formula  space group  system  expt.  functional  remark  result
Cs$_2$O(11$\bar{2}$0) surface  R$\bar{3}$m, No. 166  4.2 Å film  -  MACE-MPA-0 (machine-learned potential)  -  surface energy 0.11 J/m2
Y$_2$In(11$\bar{2}$0) surface  P6$_3$/mmc, No. 194  10.6 Å film  -  DFT-PBEsol  -  surface energy 1.04 J/m2
RuRhAl$_2$  P4/mmm, No. 123  -  -  DFT-PBEsol  -  formation energy -0.89 eV/atom
Li$_2$Mg$_3$As$_2$Se  P4/mmm, No. 123  $\mathrm{P_{Se}}$ defect, 1 in 4  -  PBE+D3(BJ)  doubtful: it includes the strain energy of another functional's geometry  substitution energy 1.54 eV
GeSi5  I-4m2  As substituting for Si (site 1 of 3), 1 in 25  -  DFT (LDA)  doubtful: it includes the strain energy of another functional's geometry  substitution energy 0.42 eV
ThB$_{12}$(001) surface  Fm$\bar{3}$m, No. 225  11.3 Å film  -  DFT-r2SCAN  doubtful: the average over energy may be far from the value at the Fermi level itself, and can even change the other way  density of states within about 0.2 eV of the Fermi level 0.275 states/eV per atom
SiP$_2$  Pbam, No. 55  nanosheet, 3 layers  bulk SiP2 (Pbam): optical gap 1.89 eV (300 K, optical absorption)  r²SCAN+D3(BJ)  -  calculated smallest direct gap 1.087 eV
SnGe$_2$(11$\bar{2}$0) surface  P$\bar{3}$m1, No. 164  4.3 Å film, hydrogen-capped  -  DFT (LDA)  -  calculated smallest direct gap 1.896 eV
ordered Hf$_{0.5}$Zr$_{0.5}$O$_2$(100) surface  P2$_1$, No. 4  15.3 Å film  -  PBE0@PBE  -  electron affinity 2.72 eV
AlGaCO  Pm, No. 6  -  -  r²SCAN+D3(BJ)  -  calculated band gap 0.00 eV
AlBNAs(010) surface  Cm, No. 8  6.6 Å film  -  DFT-r2SCAN  doubtful: it includes the strain energy of another functional's geometry  surface energy 0.81 J/m2
Zr$_3$C$_2$N  P$\bar{3}$1m, No. 162  -  -  MACE-MPA-0 (machine-learned potential)  -  volume 12.8 Å³/atom
TaW$_2$  -  (001)-oriented film, about 14 Å thick ({110} on the underlying cubic axes), with Mo for the outermost W  -  rev-vdW-DF2  -  calculated band gap 0.00 eV
Bi$_5$SbTe$_6$  P3m1, No. 156  neutral $\mathrm{V_{Bi}}$ defect (site 2 of 5), 36-atom cell, from the pure elements  -  PET-OMat-S+D3(BJ) (machine-learned potential)  -  formation energy 1.34 eV
ordered Cd$_{0.5}$Hg$_{0.5}$S$_{0.5}$Se$_{0.5}$  R3m, No. 160  $\mathrm{In_{Hg}}$ defect, under -1.5% of biaxial strain in the (0001) plane (on the ordered crystal's own axes), 1 in 7  -  DFT-PBEsol  -  substitution energy -0.36 eV
B$_3$AlP$_2$As$_2$(010) surface  Cm, No. 8  6.8 Å film  -  DFT (LDA)  doubtful: it includes the strain energy of another functional's geometry  surface energy 1.19 J/m2
ordered W$_{0.5}$Mo$_{0.5}$Sb(11$\bar{2}$0) surface  P$\bar{6}$m2, No. 187  7.1 Å film  -  AM05  -  density of states within about 0.2 eV of the Fermi level 0.712 states/eV per atom
ordered GaTe$_{0.5}$Se$_{0.5}$  P$\bar{6}$m2, No. 187  -  -  r²SCAN+D3(BJ)  -  lattice constant a 3.921 Å; lattice constant c 16.54 Å
IrNiGe$_2$(100) surface  Pmn2$_1$, No. 31  3.6 Å film  -  DFT-PBEsol  -  mean distance to the nearest neighbour 2.387 Å; distance between the film's outermost nuclei 2.562 Å; shortest distance between two atoms 2.387 Å
TiSe  -  (001) film, about 9 Å thick, with S for the outermost Se  -  DFT (LDA)  -  net magnetic moment 0.13 μB/atom
rock-salt LiH(110) surface  -  5.7 Å film  -  DFT-PBE  -  surface energy 0.70 J/m2
GaSb  R3m  under -1.5% of biaxial strain in the (111) plane  -  DFT-PBE  -  calculated gap between filled and empty levels 0.000 eV
InBi(001) surface  P4/nmm, No. 129  9.8 Å film  -  DFT-PBEsol  -  work function 4.44 eV
Zr$_2$CN  P4/mmm, No. 123  -  -  DFT-PBE  -  volume 12.6 Å³/atom
WHfO4  Pmn21  -  -  DFT-PBE  -  density of states within about 0.4 eV of the Fermi level 0.355 states/eV per atom
In2PSb  P-4m2  -  -  PBEsol+D3(BJ)  doubtful  elastic constant C44 30.78 GPa; Poisson's ratio (Hill average) 0.324; Vickers hardness (empirical estimate) 3.504 GPa
YCu3Te3  R-3  neutral Y vacancy, 28-atom cell, from the pure elements  -  PET-OMat-S (machine-learned potential)  -  formation energy 3.22 eV
ordered Ga$_{0.5}$Al$_{0.5}$P$_{0.5}$Sb$_{0.5}$(11$\bar{2}$0) surface  R3m, No. 160  8.3 Å film  -  HSE06@PBE  -  ionization energy 5.29 eV
YLuO$_3$(11$\bar{2}$0) surface  P3m1, No. 156  7.3 Å film  -  DFT-PBE  -  surface energy 1.36 J/m2
2H-SiC  P6$_3$mc, No. 186  $\mathrm{Ga_{Si}}$ defect, 5.56% Ga  -  DFT-PBEsol  -  lattice constant a 3.090 Å; lattice constant c 5.089 Å; change in volume per atom 1.228 %
Fe$_4$NiPd$_3$B$_8$  Cm, No. 8  -  -  DFT-PBE  -  density 8.082 g/cm³; mean distance to the nearest neighbour 1.982 Å; lattice constant a 8.132 Å; lattice constant b 6.280 Å; lattice constant c 5.535 Å; β of the conventional cell 90.56 °
Li$_2$AgP(0001) surface  P6$_3$/mmc, No. 194  11.4 Å film  -  DFT-PBEsol  -  density of states within about 0.2 eV of the Fermi level 0.086 states/eV per atom